DFT-PBE run on As4Se5S, two-dimensional (2D) nanosheet (remark: doubtful) finished: cell parameter a = 4.567 angstrom
DFT-r2SCAN run on cubic lithium sulfide finished: cell parameter a = 5.683 angstrom, D_calc = 1.662 g/cm^3, nearest-neighbor distance averaged over all atoms = 2.461 angstrom, minimum nearest-neighbour distance = 2.461 angstrom [experimental value: a = 5.719 Å (fluorite), density 1.66 g/cm³]
DFT-PBEsol run on MgCd3S2Se2 [Cm] finished: cell parameter a = 13.88 angstrom, cell parameter along the b axis = 4.192 angstrom, lattice parameter c = 7.236 angstrom, D_calc = 4.677 g/cm^3, nearest-neighbor distance averaged over all atoms = 2.515 angstrom, lattice parameter β (conventional cell) = 100.1 °
DFT-PBE run on Cd2SeTe [P3m1], biaxially strained by +1.5% in the (0001) plane finished: cell parameter a = 4.585 angstrom, lattice parameter c = 7.351 angstrom
rVV10 run on AlBN2 [P-6m2] finished: cell parameter a = 2.883 angstrom, D_calc = 2.304 g/cm^3, nearest-neighbor distance averaged over all atoms = 1.664 angstrom, mean bond length at the B site for 3-fold coordination = 1.664 angstrom, mean bond length at the Al site for 3-fold coordination = 1.664 angstrom
DFT-PBEsol run on PtNiSi [F-43m] finished: cell parameter a = 5.479 angstrom
DFT (LDA) run on Mg4CdO5 [Immm] finished: cell parameter a = 3.006 angstrom, cell parameter along the b axis = 4.311 angstrom, lattice parameter c = 15.22 angstrom, D_calc = 4.877 g/cm^3, nearest-neighbor distance averaged over all atoms = 2.079 angstrom, minimum nearest-neighbour distance = 2.036 angstrom
DFT-PBEsol run on Sn2Cu5Te7 [C2] finished: cell parameter a = 13.47 angstrom, cell parameter along the b axis = 6.019 angstrom, lattice parameter c = 9.521 angstrom, lattice parameter β (conventional cell) = 98.07 ° [experimental value: a = 13.549, b = 6.052, c = 9.568 Å (on the paper's own axes)]
PBE+D3(BJ) run on NbSe2 (niobium diselenide) [P6_3/mmc] finished: cell parameter a = 3.420 angstrom, lattice parameter c = 12.14 angstrom, D_calc = 6.774 g/cm^3, nearest-neighbor distance averaged over all atoms = 2.590 angstrom, avg. interlayer spacing = 6.070 angstrom [experimental value: a = 3.446, c = 12.55 Å (2H), density 6.3 g/cm³]
r²SCAN+D3(BJ) run on WMoSSe3 [P3m1] finished: cell parameter a = 3.267 angstrom, lattice parameter c = 12.86 angstrom
DFT-PBE run on Pd4GeSi [P-6], As substituting for Ge (site 3 of 3), 1 in 6 finished: cell parameter a = 6.649 angstrom, lattice parameter c = 7.020 angstrom, average of the 9 shortest interatomic distances from the doping site = 2.638 angstrom, change in cell volume per atom = 0.176 %
PBE+D3(BJ) run on Hf2TiS3Se3 [P3m1] finished: cell parameter a = 3.600 angstrom, lattice parameter c = 17.48 angstrom
DFT-PBE run on LaGdH6 [R-3m] finished: cell parameter a = 3.821 angstrom, lattice parameter c = 18.79 angstrom
DFT (LDA) run on BiSeI (bismuth selenoiodide) [Pnma] finished: cell parameter a = 8.503 angstrom, cell parameter along the b axis = 4.155 angstrom, lattice parameter c = 10.34 angstrom, D_calc = 7.548 g/cm^3, nearest-neighbor distance averaged over all atoms = 2.887 angstrom, minimum nearest-neighbour distance = 2.725 angstrom [experimental value: a = 8.707, b = 4.22, c = 10.584 Å (on the paper's own axes), density 7.16 g/cm³ (298 K, X-ray)]
DFT-PBE run on TaNb2HfC3 [R3m] finished: cell parameter a = 3.170 angstrom, lattice parameter c = 31.07 angstrom
DFT (LDA) run on BiCuSeO [P4/nmm], H on the O site, sublattice concentration 1/8 finished: cell parameter a = 3.873 angstrom, lattice parameter c = 8.811 angstrom, average of the 4 shortest interatomic distances from the doping site = 2.365 angstrom, change in cell volume per atom = 0.337 %
DFT-PBEsol run on Al3SbAs2 [Imm2] finished: cell parameter a = 4.129 angstrom, cell parameter along the b axis = 12.39 angstrom, lattice parameter c = 5.840 angstrom
DFT-PBEsol run on fcc copper finished: cell parameter a = 3.558 angstrom, D_calc = 9.372 g/cm^3, nearest-neighbor distance averaged over all atoms = 2.516 angstrom, minimum nearest-neighbour distance = 2.516 angstrom [experimental value: a = 3.61 Å (cubic), density 8.89 g/cm³ (fcc, 293 K)]
DFT-PBEsol run on CsFe2As2 [I4/mmm], Si on the As site, sublattice concentration 1/10 finished: cell parameter a = 3.716 angstrom, lattice parameter c = 15.16 angstrom, average of the 4 shortest interatomic distances from the doping site = 2.257 angstrom
DFT-PBE run on rhombohedral aluminum carbide, P on the C site (5-fold site), sublattice concentration 1/12 finished: cell parameter a = 3.409 angstrom, lattice parameter c = 25.52 angstrom, average of the 5 shortest interatomic distances from the doping site = 2.286 angstrom, change in cell volume per atom = 4.979 %
DFT-r2SCAN run on CdHgTe2 [P-4m2], In on the Cd site, 12.5% In doping finished: cell parameter a = 4.659 angstrom, lattice parameter c = 6.588 angstrom, average of the 4 shortest interatomic distances from the doping site = 2.860 angstrom, change in cell volume per atom = 0.982 %
DFT-PBEsol run on B2 MgAu finished: cell parameter a = 3.257 angstrom [experimental value: a = 3.27 Å (cP2)]
DFT-r2SCAN run on chalcopyrite ZnSnP2 [I-42d], In substituting for Sn, 1 in 8 finished: cell parameter a = 5.628 angstrom, lattice parameter c = 11.38 angstrom, average of the 4 shortest interatomic distances from the doping site = 2.536 angstrom, change in cell volume per atom = -0.169 %
rev-vdW-DF2 run on WMoSe2Te2 [P3m1], Sb on the W site, sublattice concentration 1/4 finished: cell parameter a = 3.475 angstrom, lattice parameter c = 13.54 angstrom, average of the 6 shortest interatomic distances from the doping site = 2.875 angstrom, change in cell volume per atom = 3.371 %